Calculated properties

Within r2SCAN+U, the (100) facet of orthorhombic BaNiF₄ (Cmc2₁) (terminated by BaNiF₄ over BaNiF₄) is found to have a Δz of surface Ni (positive away from the slab center) of -0.16 angstrom and a Δz of surface Ba (positive away from the slab center) of -0.11 angstrom.
Within hybrid DFT (HSE06), W_Mo–V_Mo in molybdenite (MoS₂) (P6₃/mmc) is found to have a pairing energy for W_Mo⁰ + V_Mo⁰ -> (W_Mo–V_Mo)⁰ (positive = bound) of -0.11 eV, a pairing energy for W_Mo⁰ + V_Mo⁻¹ -> (W_Mo–V_Mo)⁻¹ (positive = bound) of -0.12 eV and a pairing energy for W_Mo⁰ + V_Mo⁻² -> (W_Mo–V_Mo)⁻² (positive = bound) of -0.04 eV.
NbO-type WN was studied in DFT (r2SCAN), where its average volume per atom equals 11.5 Å³/atom. In experiments on WN (P-6m2), the volume is 10.23 Å³/atom (diffraction).
Within DFT (r2SCAN), the (100) facet of monoclinic Ba₃In₂(PO₄)₄ (P2₁/c) (terminated by O (out of PO) over O, P (out of PO) and O) is found to have a surface energy per unit area of 1.03 J m⁻².
Within r2SCAN+rVV10, a random substitutional alloy of Hg₀.₃₇₁Zn₀.₆₂₉Se (F4̄3m) is found to have an average volume per atom of 24.6 Å³/atom.
P_Si in tetragonal SrMg₃SiN₄ (I4₁/a) was studied in r2SCAN with HSE06 band edges, where its emission bandwidth at 300 K for hole capture by a center of charge 0 equals 0.64 eV.
Within DFT (r2SCAN), the (10-11) surface of EuAg5 (P6/mmm) (ending in half a plane of Ag over Ag and EuAg2) is found to have an azimuthally averaged tensile surface stress of 0.5 N/m.
Be_C–Hᵢ in diamond (C) was studied in hybrid DFT (HSE06), where its net magnetic moment of the defect with charge 0 equals 1 μB and its net magnetic moment of the defect with charge -1 equals 0 μB.
The (100) facet of tetragonal Nb₆MoMn (I4/mmm) (terminated by Nb₆MoMn over Nb₆MoMn) was studied in DFT (r2SCAN), where its surface energy per unit area equals 2.34 J m⁻².
One nickel and one tin atom with their lattice sites swapped in tetragonal SrNi₄Sn₂ (I4/mcm) (charge: 0) was studied in DFT (r2SCAN), where its close anti-site pair energy equals 1.78 eV.
Within r2SCAN+rVV10, the (010) surface of C11H10Cl2CuIN2S2 (P-1) (ending in HCl over H, from the bulk band edges) is found to have an ionization potential (IP) of 4.78 eV.
Within DFT (r2SCAN), enargite-type Cu₃PSe₄ is found to have a formation energy of -0.21 eV atom⁻¹.
La_Hg in tetragonal ordered Hg₀.₂₅Cd₀.₇₅Te (P4̄m2) was studied in hybrid DFT (HSE06), where its E(+1/0) - E_VBM equals 1.11 eV and its donor ionization energy (+1/0) equals 0.00 eV.
Within r2SCAN with HSE06 band edges, interstitial Li in SiC (P63mc) is found to have an E(+1/0) - E_VBM of 2.80 eV and a donor ionization energy (+1/0) of 0.07 eV.
Within r2SCAN with HSE06 band edges, N on O's site in Lu2Sn2O7 (Fd-3m) (site 48f at 0.41 0.12 0.12, in the growth that favours it most) is found to have a formation energy with the Fermi level at midgap of 3.03 eV.
V_P⁰ in tetragonal Zn₃P₂S₈ (P4̄n2) (P-rich growth conditions) was studied in DFT (r2SCAN) (remark: ends as S on P's site beside a vacancy of S), where its energy of formation equals 3.29 eV.